Simulation summary

compound, symmetry, system, method, computed smallest direct gap [eV], observed
tetragonal Ge4Si, I-4m2, -, r²SCAN, 0.591, "Si0.2Ge0.8 (hexagonal (lonsdaleite, 2H) random alloy, P63/mmc): band gap 0.57 eV (nanostructure, 4 K, photoluminescence)"
monoclinic Sb4Se3SI4, Pm, "uniaxial strain ∥ [100]: +2%, transverse dimensions constant", r²SCAN, 1.680, -
tetragonal InGa2AlAs4, P-4m2, -3.6% strain applied along the [100] axis, HSE06@PBE, 1.024, -
orthorhombic AlB2P3, Cmcm, -, rSCAN, 0.972, -
rhombohedral K4NaCl5, R-3m, "(0001) plane strained biaxially by +2.4%, remaining dimensions unchanged", GGA-PBE, 4.771, -
Y3InN4, R-3m, -, LAK, 2.020, -
rhombohedral SrCaNCl, R3m, -, DFT-LDA, 2.033, -
Cd2Sb2O7, Fd-3m, -, HSE06@PBE, 2.245, -
orthorhombic bismuth niobate (BiNbO4), Cmmm, -, HSE03, 2.176, "BiNbO4 (P-1): optical gap 3.36 eV (at an unstated temperature, by diffuse reflectance, on a polycrystal)"
Hf2SnGeO8, Immm, -, HSE, 3.461, -
rhombohedral InGaO3, R-3, under 8 GPa pressure, GGA-PBEsol, 2.151, "InGaO3 (β-Ga2O3 type, C2/m) at ambient pressure: band gap 3.3 eV (approximate)"
tetragonal HgZn2Sn3P6, P-4m2, biaxially strained by -3% in the (001) plane, HSE, 0.898, -